FeB-type HfSi (Pnma) / DFT (r2SCAN) / mean density of states in a window of roughly ±0.2 eV centred on EF: 0.200 states/eV per atom
trigonal SnPt2Se6 (P-3m1), uniaxial strain ε = -0.8% along [1-100] / PBE+D3(BJ) / mean density of states in a window of roughly ±0.2 eV centred on EF: 0.163 states/eV per atom / total energy per atom referenced to zero strain: 0.411 meV/atom / uniaxial stress σ (positive in tension): -0.789 GPa
monoclinic HfZrTi2Si4 (Pm), biaxial ε∥ = +3.6%, (001) plane / PW91 / mean density of states in a window of roughly ±0.2 eV centred on EF: 0.309 states/eV per atom
rhombohedral Au2Bi2PNCl2 (R3m), at p = 1.5 GPa / DFT (r2SCAN) / mean density of states in a window of roughly ±0.2 eV centred on EF: 0.293 states/eV per atom
trigonal ScTaSe2Te2 (P3m1), constrained to the ScTaS2Te2 lattice / DFT (LDA) / mean density of states in a window of roughly ±0.2 eV centred on EF: 0.658 states/eV per atom
cubic KLaHfNbO6 (F-43m) / DFT (PBEsol) / mean density of states in a window of roughly ±0.2 eV centred on EF: 0.252 states/eV per atom
monoclinic Ru2IrNi (P2/m), at p = 5 GPa / DFT (PBEsol) / mean density of states in a window of roughly ±0.2 eV centred on EF: 1.190 states/eV per atom / mean Fermi velocity ⟨vF⟩: 3.951 10⁵ m/s
rhombohedral InGaTe2 (R-3m) / DFT (LDA) / mean density of states in a window of roughly ±0.2 eV centred on EF: 0.403 states/eV per atom / mean Fermi velocity ⟨vF⟩: 9.638 10⁵ m/s
tetragonal Cu2NiSnSe4 (I-4), +1.5% (110) biaxial strain, out-of-plane dimension fixed / DFT (PBE) / mean density of states in a window of roughly ±0.2 eV centred on EF: 0.749 states/eV per atom
bcc Fe (Im-3m) / DFT (PBE) / mean density of states in a window of roughly ±0.2 eV centred on EF: 0.935 states/eV per atom / mean Fermi velocity ⟨vF⟩: 4.195 10⁵ m/s / electron spin polarization in an energy window around EF: 45.66 % / maximum local spin moment: 2.139 μB [measured: ordered moment = 2.2 μB (for Fe, neutron scattering)]
monoclinic Cd2SbPTe6 (Cm) / PBE+D3(BJ) / mean density of states in a window of roughly ±0.2 eV centred on EF: 0.380 states/eV per atom
Cd2Mg2S3Te (Pmmm) / AM05 / mean density of states in a window of roughly ±0.2 eV centred on EF: 0.082 states/eV per atom
trigonal AgGaO2 (P3m1) / DFT (PBE) (remark: doubtful) / mean density of states in a window of roughly ±0.2 eV centred on EF: 0.201 states/eV per atom
orthorhombic NiCu7 (Cmmm) / DFT (LDA) / mean density of states in a window of roughly ±0.2 eV centred on EF: 0.376 states/eV per atom
tetragonal SrCaCu2Se4 (P4/mmm), biaxial ε∥ = -2.25%, (100) plane / revTPSS / mean density of states in a window of roughly ±0.2 eV centred on EF: 0.310 states/eV per atom
orthorhombic TiTaAl6 (Cmmm) / WC / mean density of states in a window of roughly ±0.2 eV centred on EF: 0.295 states/eV per atom
rhombohedral Hf2Zr2C3N (R3m), under uniaxial strain of +1.5% in the [0001] direction, other dimensions fixed / DFT (PBE) / mean density of states in a window of roughly ±0.2 eV centred on EF: 0.162 states/eV per atom / total energy per atom referenced to zero strain: 3.931 meV/atom / uniaxial stress σ (positive in tension): 6.732 GPa
orthorhombic ZrTiSi4 (F222), biaxial ε∥ = +1.6%, (010) plane / DFT (PBE) / mean density of states in a window of roughly ±0.2 eV centred on EF: 0.366 states/eV per atom / total energy per atom referenced to zero strain: 9.510 meV/atom / mean in-plane stress σ∥ (positive = tensile): 5.917 GPa
trigonal Co2NiSn6 (P-3m1) / DFT (PBE) / mean density of states in a window of roughly ±0.2 eV centred on EF: 0.360 states/eV per atom
trigonal TiRuNbN3 (P3m1) / DFT (PBE) / mean density of states in a window of roughly ±0.2 eV centred on EF: 0.352 states/eV per atom
tetragonal CoRu (P4/nmm), constrained to the CoFe lattice / DFT (PBEsol) / mean density of states in a window of roughly ±0.2 eV centred on EF: 1.298 states/eV per atom / mean Fermi velocity ⟨vF⟩: 3.922 10⁵ m/s / intraband plasma frequency ωp (isotropic average): 8.014 eV / basal-plane Drude plasma energy ħω_p: 8.429 eV / unscreened plasma frequency along c: 7.112 eV / (ρλ)_avg over directions: 3.868 10⁻¹⁶ Ω m²
orthorhombic TaAl (Cmmm) / DFT (LDA) / mean density of states in a window of roughly ±0.2 eV centred on EF: 0.358 states/eV per atom / mean Fermi velocity ⟨vF⟩: 5.605 10⁵ m/s
hexagonal ThV2H2 (P6/mmm), constrained to the ThCu2H2 lattice / optB86b-vdW / mean density of states in a window of roughly ±0.2 eV centred on EF: 0.980 states/eV per atom
monoclinic HfTaMoSi6 (P2), biaxial ε∥ = +3.6%, (100) plane / AM05 / mean density of states in a window of roughly ±0.2 eV centred on EF: 0.325 states/eV per atom